Computed values

Ti4HfN5 (space group Immm), at a pressure of 2 GPa by GFN1-xTB (tight binding) => volume 9 Å³ per atom
antiperovskite MgCNi3 by PBE => density of states within about 0.2 eV of the Fermi level 0.865 states/eV per atom
Cu2NiCo2 (space group R3m), (0001) biaxial strain, ε = -1% by EAM (force field) => volume 11 Å³ per atom
shandite-type Pb2Pd3S2 by PBE (remark: doubtful: it includes the strain energy of another functional's geometry) => formation energy -0.4 eV per atom
GeO2 (space group C2) by PBE => volume 20 Å³ per atom [experimental value: GeO2 (P42/mnm): volume = 9.26 Å³/atom (diffraction)]
Sn6Ge2SSe5Te2 (space group Pm) by PET-OMat-S (machine-learned potential) => volume 29 Å³ per atom
W2S3Se (space group P21/m) by MACE-MPA-0+D3(BJ) (machine-learned potential) => volume 18 Å³ per atom
VScCl8 (space group P2) by PBE (remark: doubtful: it includes the strain energy of another functional's geometry) => formation energy -1.5 eV per atom
TaGe2Sb (space group R3m), (0001) biaxial strain, ε = +1% by r2SCAN => volume 21 Å³ per atom
TlNaNiF4 (space group I4mm) by PBEsol => largest spin moment on one atom 1.696 μB
Cd6S3Se2Te (space group Cm) by HSE06@PBE => calculated band gap 1.2 eV
Zr2PbMgO6 (space group Pmm2) by SevenNet-0 (machine-learned potential) (remark: without LO-TO splitting) => highest zone-center phonon frequency 754 cm⁻¹
Cr2YLaO6 (space group R3), at a pressure of 5 GPa by r2SCAN => hole mass (harmonic mean over directions) 3.889 m_e, largest spin moment on one atom 2.740 μB
Fe2MnCrO6 (space group P2_1/m) by PBE+U => largest spin moment on one atom 4.250 μB
MoTiCN (space group R3m) by PET-MAD-S 1.6 (machine-learned potential) => elastic constant C44 167.2 GPa, Poisson's ratio (Hill average) 0.298, longitudinal speed of sound in a polycrystal 7.985 km/s, transverse speed of sound in a polycrystal 4.280 km/s, elastic Debye temperature 660.2 K
Ga4PBiSb2 (space group I-4) by LDA => density 6.053 g/cm³, mean distance to the nearest neighbour 2.475 Å, lattice constant a 5.936 Å, lattice constant c 11.87 Å, mean distance from the Bi site to its 4 nearest neighbours 2.668 Å
Mo2S3Se (space group P3m1), +1.5% uniaxial strain along [1-100] by PBE+D3(BJ) => lattice constant a 3.213 Å, lattice constant c 12.22 Å, density 5.630 g/cm³, mean distance to the nearest neighbour 2.422 Å, shortest distance from S to its first shell of neighbours 2.398 Å, longest distance from S to its first shell of neighbours 2.420 Å
Ta2LaNaO6 (space group P4/mmm), +2% equibiaxial strain in (110), other strain components zero by PBE => density of states within about 0.2 eV of the Fermi level 0.276 states/eV per atom
RbZn2BO3Cl2 (space group R32) by SevenNet-0 (machine-learned potential) => bulk modulus 25 GPa
WMoS4, sheet, -1.5% biaxial strain in its plane by GLLB-SC => calculated band gap 2.6 eV
GeSb2SeTe3 (space group Cm) by rev-vdW-DF2 => volume 30 Å³ per atom
InLi2LaO4 (space group C2/m), at a pressure of 10 GPa by PBE => calculated band gap 2.5 eV
Rb2SnCl6 (space group Fm-3m), at 1 GPa by CHGNet 0.3.0 (machine-learned potential) => lowest optical phonon at the zone centre (negative if imaginary) 33.44 cm⁻¹
In2Ga2PSb3 (space group R3m) by PBEsol => volume 29 Å³ per atom
SnGe (space group P6_3mc), (11-20) biaxial strain, ε = +1.2% by PET-OMAD-S (machine-learned potential) => volume 29 Å³ per atom
Co13YEu2C2 (space group P6/mmm) by PBE+U => lattice constant a 5.059 Å, lattice constant c 10.56 Å
Sn5Ge3 (space group Cm), in the unit cell of Sn5Si3 by r2SCAN => mean distance to the nearest neighbour 2.639 Å, mean distance from the Ge site to its 4 nearest neighbours 2.636 Å
Ag2HN (space group R3m) by PBE+D3(BJ) => density of states within about 0.2 eV of the Fermi level 0.183 states/eV per atom, mean Fermi velocity 2.080 10⁵ m/s
orthorhombic TaLaO4, under +3.6% shear between [100] and [010] by r²SCAN+rVV10 => calculated smallest direct gap 4.032 eV
VMnO4 (space group P2_1/c), +2.4% equibiaxial strain in (010), other strain components zero by PBE => density of states within about 0.4 eV of the Fermi level 0.318 states/eV per atom, spin polarisation near the Fermi level 73.32 %, largest spin moment on one atom 2.852 μB, energy relative to the unstrained cell 16.22 meV/atom, mean in-plane stress, positive in tension 10.54 GPa
Ag3YB (space group Pm-3m) by r2SCAN => volume 18 Å³ per atom
VGeSi (space group I4mm) by SevenNet-0 (machine-learned potential) => lowest optical phonon at the zone centre (negative if imaginary) 111.4 cm⁻¹